Computed values

Task: estimate the DFT-PBEsol result for Hf2Ni4ZnGa in P-31m.
Answer: mean density of states in a window of roughly ±0.4 eV centred on E_F 0.595 states/eV per atom and E − E(P-3m1 ordering) -0.179 meV/atom

Q: What does TM give for Nb3WPt8 in Immm?
A: The mean density of states in a window of roughly ±0.4 eV centred on E_F is 0.511 states/eV per atom.

Task: estimate the DFT (LDA) result for Nb9S8 in P1 (at the lattice parameters of V9S8).
Answer: mean density of states in a window of roughly ±0.4 eV centred on E_F 0.396 states/eV per atom

Task: estimate the DFT-PBEsol result for FeBi2PbO6 in R3 (R3 order with 42% unlike pairs).
Answer: mean density of states in a window of roughly ±0.4 eV centred on E_F 0.342 states/eV per atom, spin polarisation near the Fermi level -90.39 % and largest single-site spin moment (m_max) 1.633 Bohr magnetons

Task: estimate the rMS-RPBEl result for titanium mononitride in I4/mmm.
Answer: mean density of states in a window of roughly ±0.4 eV centred on E_F 0.405 states/eV per atom

Task: estimate the DFT-PBEsol result for diiron boride in I4/mcm (parallel magnetic moments).
Answer: mean density of states in a window of roughly ±0.4 eV centred on E_F 0.864 states/eV per atom, spin polarisation near the Fermi level -5.02 % and largest single-site spin moment (m_max) 1.686 Bohr magnetons
As measured, Fe2B (tetragonal CuAl2-type, I4/mcm) has an ordered moment of 1.9 μB (for Fe).

Task: estimate the rev-vdW-DF2 result for Hf2Ta2SSe7 in P3m1.
Answer: mean density of states in a window of roughly ±0.4 eV centred on E_F 0.373 states/eV per atom

Task: estimate the rev-vdW-DF2 result for Cu3BiO4 in P63/mmc.
Answer: mean density of states in a window of roughly ±0.4 eV centred on E_F 0.783 states/eV per atom and largest single-site spin moment (m_max) 0.343 Bohr magnetons

Task: estimate the DFT-PBEsol result for Sc2CrNi9 in P4/mmm (uniaxially strained by +1.5% along [001]).
Answer: mean density of states in a window of roughly ±0.4 eV centred on E_F 0.859 states/eV per atom, spin polarisation near the Fermi level 30.06 %, largest single-site spin moment (m_max) 1.164 Bohr magnetons, energy difference ΔE with respect to the unstrained lattice 1.279 meV/atom and σ (uniaxial, tension positive) 2.541 GPa

Task: estimate the PBEsol+SOC result for ScMn2Al5 in I4/mmm.
Answer: mean density of states in a window of roughly ±0.4 eV centred on E_F 0.457 states/eV per atom, largest single-site spin moment (m_max) 2.426 Bohr magnetons and max. abs. orbital moment on a single atom 0.021 Bohr magnetons

Q: What does PBEsol+SOC give for MnCdAl2 in I4/mmm?
A: The mean density of states in a window of roughly ±0.4 eV centred on E_F is 0.352 states/eV per atom, the largest single-site spin moment (m_max) is 2.474 Bohr magnetons and the max. abs. orbital moment on a single atom is 0.021 Bohr magnetons.

Q: What does DFT-PBEsol give for Mg4GaPb in P4/mmm?
A: The mean density of states in a window of roughly ±0.4 eV centred on E_F is 0.352 states/eV per atom.

Task: estimate the r²SCAN+rVV10 result for Ga3B3N4As2 in Amm2.
Answer: mean density of states in a window of roughly ±0.4 eV centred on E_F 0.144 states/eV per atom

Task: estimate the DFT-HSE06 result for Ta2IrNi8 in C2/m (under biaxial strain of -0.75% in the (001) plane).
Answer: mean density of states in a window of roughly ±0.4 eV centred on E_F 0.580 states/eV per atom

Q: What does PBEsol+SOC give for TiCoPtZn in I-4m2?
A: The mean density of states in a window of roughly ±0.4 eV centred on E_F is 0.568 states/eV per atom, the largest single-site spin moment (m_max) is 1.105 Bohr magnetons and the max. abs. orbital moment on a single atom is 0.026 Bohr magnetons.

Q: What does LAK give for BaMg2LaFe in P4/mmm (P4/mmm order)?
A: The mean density of states in a window of roughly ±0.4 eV centred on E_F is 0.790 states/eV per atom.

Task: estimate the HSEsol result for TaNb3As4Se4 in C2 (at 10 GPa).
Answer: mean density of states in a window of roughly ±0.4 eV centred on E_F 0.410 states/eV per atom

Task: estimate the DFT-PBEsol result for MoAsP in P2/c (at the lattice parameters of NbAsP).
Answer: mean density of states in a window of roughly ±0.4 eV centred on E_F 0.427 states/eV per atom

Task: estimate the DFT-HSE06 result for Sn4SbAs2 in P1.
Answer: mean density of states in a window of roughly ±0.4 eV centred on E_F 0.299 states/eV per atom

Q: What does r²SCAN+rVV10 give for V2MoWS8 in Pmm2 (on the lattice of Ta2MoWS8)?
A: The mean density of states in a window of roughly ±0.4 eV centred on E_F is 0.479 states/eV per atom.

Task: estimate the DFT (LDA) result for iron mononitride in I4/mmm.
Answer: mean density of states in a window of roughly ±0.4 eV centred on E_F 1.236 states/eV per atom and largest single-site spin moment (m_max) 1.786 Bohr magnetons

Task: estimate the DFT-r2SCAN result for Mn2Ag5Ga in Pbam (remark: not the ground state).
Answer: mean density of states in a window of roughly ±0.4 eV centred on E_F 0.391 states/eV per atom, spin polarisation near the Fermi level -30.32 % and largest single-site spin moment (m_max) 4.312 Bohr magnetons

Task: estimate the DFT-r2SCAN result for Sn2Hg6Se6TeS in Imm2.
Answer: mean density of states in a window of roughly ±0.4 eV centred on E_F 0.275 states/eV per atom

Task: estimate the DFT-HSE06 result for ZrNbMo2Si2 in Pmn2_1.
Answer: mean density of states in a window of roughly ±0.4 eV centred on E_F 0.454 states/eV per atom